* Ga3Rh2Ni [No. 123], with the lattice vectors of IrRh2Ga3: LDA density of states within about 0.2 eV of the Fermi level 0.531 states/eV per atom
* L10 PtV, +2% axial strain in the [001] direction: optB88-vdW lowest optical phonon at the zone centre (negative if imaginary) 153.6 cm⁻¹
* CO2 [No. 119]: HSE06 theoretical band gap 10.04 eV
* Sr2ZnO3 [Pnma], +1% biaxial strain in the (100) plane: PBE0 theoretical band gap 4.94 eV
* W3Ta2 [No. 166]: r²SCAN density of states within about 0.2 eV of the Fermi level 0.536 states/eV per atom
* CsRb2InBr2Cl2 [P2/m]: SCAN+rVV10 energy of formation -1.84 eV per atom
* tetragonal MoGe2, -2.4% axial strain in the [100] direction: r²SCAN density of states within about 0.2 eV of the Fermi level 0.191 states/eV per atom, mean Fermi velocity 4.121 10⁵ m/s, energy relative to the unstrained cell 8.433 meV/atom, uniaxial stress, positive in tension -7.329 GPa
* PtSnS2Se2 [No. 164]: HSE06+D3(BJ) theoretical band gap 0.56 eV
* CuRuRhTa [No. 216]: r2SCAN+rVV10 density of states within about 0.2 eV of the Fermi level 1.047 states/eV per atom, mean Fermi velocity 2.770 10⁵ m/s
* SrLa2O4 [Fd-3m]: r²SCAN (remark: without LO-TO splitting) top optical phonon 487 cm⁻¹
* TaO [No. 166]: HSE06 density of states within about 0.2 eV of the Fermi level 0.363 states/eV per atom, mean Fermi velocity 9.125 10⁵ m/s
* BiNa2Cs [No. 59], -1% axial strain in the [010] direction: HSE06 lattice constant a 5.514 Å, lattice constant b 7.577 Å, lattice constant c 7.918 Å, density 3.894 g/cm³, mean distance to the nearest neighbour 3.446 Å, shortest distance from Na to its first shell of neighbours 3.230 Å
* Be4IrAl [F-43m]: PBEsol lowest optical phonon at the zone centre (negative if imaginary) 255.3 cm⁻¹, mean lattice thermal conductivity at 300 K 26.44 W/(m K), mean lattice thermal conductivity at 300 K with a single isotope of each element 26.54 W/(m K)
* Ga2CdS4 [No. 111]: PET-OMat-S (machine-learned potential) volume 23.4 Å³ per atom [lab value: Ga2CdS4 (I-4): volume = 22.37 Å³/atom (diffraction)]
* Li4OI2 [No. 139]: LDA elastic Debye temperature 280.3 K
* ordered In0.4Al0.6N [No. 160], under 20 GPa pressure: evGW@r2SCAN theoretical band gap 2.69 eV
* Mg3BN3 [P4/mmm], at 5 GPa: PET-OMAD-S (machine-learned potential) (remark: without LO-TO splitting) top optical phonon 1767 cm⁻¹
* ordered BaS0.2Se0.8 [No. 71], +1.6% axial strain in the [010] direction: r²SCAN static permittivity 13.2
* TeO3 [R-3c], -4.5% biaxial strain in the (11-20) plane: PBEsol theoretical smallest direct gap 1.757 eV
* Au2Ca2AsP [No. 156]: PET-MAD-S 1.6 (machine-learned potential) energy of formation -0.98 eV per atom
* In2Al2PAs3 [R3m], +3.38% shear strain between [1-100] and [11-20]: HISS theoretical smallest direct gap 1.857 eV, energy relative to the unstrained cell 3.943 meV/atom, shear stress 1.523 GPa
* Al3SnGd [No. 107], with the lattice vectors of GdGaAl3: PBEsol density of states within about 0.2 eV of the Fermi level 0.536 states/eV per atom, spin polarisation near the Fermi level -27.12 %, largest spin moment on one atom 6.935 μB
* Al2Ag2La [No. 139], under 3 GPa pressure: HSE06 lowest optical phonon at the zone centre (negative if imaginary) 64.11 cm⁻¹
* Al3InP3As [No. 156]: DD-RSH-CAM theoretical smallest direct gap 2.439 eV
* AlSCl [P21/m]: r2SCAN+D3(BJ) volume 24.1 Å³ per atom
* NiHf2 [No. 140]: PET-OMat-S (machine-learned potential) lowest optical phonon at the zone centre (negative if imaginary) 69.68 cm⁻¹
* Zn2Mg2S3Te [No. 38]: PBEsol transverse speed of sound in a polycrystal 2.432 km/s, elastic Debye temperature 285.4 K
* CdSr2Br6 [No. 162], under 1.5 GPa pressure: HSE06+D3 theoretical smallest direct gap 4.273 eV
* RbCsTeF6 [No. 143]: SevenNet-l3i5 (machine-learned potential) energy of formation -2.55 eV per atom
* CaLaGa4 [Imm2]: PET-OMat-S (machine-learned potential) (remark: doubtful: it relaxed to a cell whose proportions differ from the given one's by over 8%) volume 22.5 Å³ per atom
* HgRb2GeSe4 [No. 121]: PET-OMAD-S (machine-learned potential) (remark: without LO-TO splitting) top optical phonon 259 cm⁻¹
* AuTa [No. 129]: HSE06 (remark: doubtful) density of states within about 0.2 eV of the Fermi level 0.582 states/eV per atom